| Crystal | Symmetry | System | measured | Functional | Mean atomic volume [Å³/atom] |
|---|---|---|---|---|---|
| strontium ruthenium tantalum oxide (Sr₂RuTaO₆) | P4/mmm | - | - | MACE-MPA-0 (machine-learned potential) | 13 |
| Si2N2O | Cmc21 | +2% uniaxial strain along [001] | unstrained Si2N2O (Cmc21): volume = 11.82 Å³/atom (diffraction) | PBEsol+D3 | 12 |
| CSi2 | C2/m | -0.8% biaxial strain in the (100) plane | - | GGA-PBE | 13 |
| Fe₂PtNi intermetallic | Pmmm | - | - | RPBE | 13 |